With DFT-PBE, we obtain for marcasite-type OsP₂ (remark: doubtful) an average electronic part of the relative permittivity of 18.19 and a n_∞ (orientational average) of 4.265.
Calculations on CuAu-ordered GaP₀.₅As₀.₅ in P-4m2, No. 115 with DFT-PBEsol yield a theoretical direct band gap of 1.039 eV. As measured, GaP0.5As0.5 (alloy, F-43m) has a smallest direct gap of 2.04 eV (polycrystal, 1e+17 carriers per cm³, 300 K, electroreflectance).
With PBE0@PBE, we obtain for SrMg₂Bi₂ in P-3m1, No. 164 (uniaxial [11-20] strain of -2.4%) a theoretical direct band gap of 1.696 eV.
With PBE0@PBE, we obtain for alpha-AlPO₄ ((0001) plane strained biaxially by +1.6%, remaining dimensions unchanged) a theoretical direct band gap of 8.396 eV.
Calculations on ordered MgS₀.₅Se₀.₅ in P-4m2, No. 115 (uniaxial [110] strain of -1%) with WC yield an average volume per atom of 24.3 Å³ per atom.
Calculations on CoCu in R-3m, No. 166 with DFT-PBE yield a near-Fermi-level density of states (DOS, window half-width ≈ 0.4 eV) of 0.955 states/eV per atom, a spin polarization P close to the Fermi level of -64.23 % and a largest local spin magnetic moment μ_spin of 1.596 Bohr magnetons.
Calculations on wurtzite AlP in P63mc with DFT-r2SCAN yield a lowest zone-center optical phonon frequency (negative if imaginary) of 111.7 cm⁻¹ and an average electronic part of the relative permittivity of 7.378. Experimentally, AlP (F-43m) has an electronic permittivity of 7.54.
With DFT (LDA), we obtain for HfGeSiO₆ in P2, No. 3 (remark: doubtful: it includes the strain energy of another functional's geometry) a formation energy from the elements of -2.73 eV/atom.
Calculations on AsTe in P6₃/mmc, No. 194 (atoms initially in the NiAs-type arrangement) with DFT-r2SCAN yield a formation energy from the elements of 0.26 eV/atom.
Calculations on BiSb₃SeTe₅ in Imm2, No. 44 (under biaxial strain of -0.75% in the (001) plane) with DFT-PBEsol yield a distance from Bi to its farthest first-shell neighbor of 3.156 angstrom and a lattice strain perpendicular to the (001) planes of 0.865 %.
With DFT (LDA), we obtain for ordered Hf₀.₅Ti₀.₅VO₄ in Imm2, No. 44 (under biaxial strain of -0.8% in the (001) plane) a magnetic moment per atom of 0.17 μB/atom.
With DFT-PBE, we obtain for MnCoB₂ in P2₁/m, No. 11 (remark: doubtful: it includes the strain energy of another functional's geometry) a formation energy from the elements of -0.38 eV/atom.